1. hexagonal YPdPtAl (space group P6_3mc): r²SCAN atomic volume 18.7 Å³/atom
2. monoclinic Cs2Zn2PuTe4 (space group C2/m): r2SCAN+rVV10 atomic volume 35.7 Å³/atom
3. Zr2Fe3Ir (space group R-3m): r²SCAN atomic volume 15.5 Å³/atom
4. BaAlSi4O3N5 (space group Cmc21): r²SCAN atomic volume 12.9 Å³/atom [experiment: volume 13.17 Å³/atom (298 K, diffraction)]
5. monoclinic BaGa2As2 (space group P2/m): r2SCAN+rVV10 atomic volume 25.6 Å³/atom [experiment: BaGa2As2 (P21/c): volume 25.62 Å³/atom (200 K, diffraction)]
6. La2AuO4 (space group I4/mmm): r²SCAN atomic volume 15.4 Å³/atom
7. tetragonal HfNi9Ga2 (space group P4/mmm): r²SCAN atomic volume 11.6 Å³/atom
8. orthorhombic Y3CAs (space group Cmcm): r²SCAN atomic volume 21.9 Å³/atom